We ran r²SCAN on BeZnSn2As4 (space group I-4) and found that its density is 5.35 g/cm³, its energy above competing phases is 5 meV/atom and its cohesive energy is 3.14 eV/atom.
When WNi6Sn (space group Pmmn) is calculated with r²SCAN, the formation energy is -0.08 eV per atom.
We ran r2SCAN+rVV10 on Ca3MgTe4 (space group I4/mmm) and found that its shear modulus is 28 GPa and its Young's modulus is 69 GPa.
When Ti3Au4N2 (space group P-3m1) is calculated with r²SCAN, the bulk modulus is 178 GPa.
When Na2SeS4 (space group P21/c) is calculated with HSE06+D3, the computed least direct gap is 2.18 eV, the computed band gap with spin-orbit coupling is 2.16 eV, the density is 2.72 g/cm³ and the energy above competing phases is 37 meV/atom.
Experiment gives La2Se3 (I-43d) a density of 6.32 g/cm³. When La2Se3 (space group Pnma) is calculated with r2SCAN+rVV10, the density is 6.11 g/cm³ and the energy above competing phases is -69 meV/atom.
When Y7AmB16 (space group P6/mmm) is calculated with r²SCAN, the net magnetic moment is 0.00 μB per atom.
When Mn2Fe5OF2 (space group P2/m) is calculated with r²SCAN, the formation energy is -0.95 eV per atom.
When a neutral O vacancy defect in Ag2Be3O4 (space group R-3m) (O-rich) is calculated with r²SCAN, the formation energy is 4.36 eV.
We ran r²SCAN on Pd5S (space group I4/m) and found that its net magnetic moment is 0.00 μB per atom.
In experiments on SiSe2 (Ibam), the volume is 28.25 Å³/atom (diffraction). When silicon diselenide (space group P21/c) is calculated with r²SCAN, the volume is 30.4 Å³ per atom.
When Nb5Sb9Se20 (space group P1) is calculated with r2SCAN+D4, the formation energy is -0.51 eV per atom.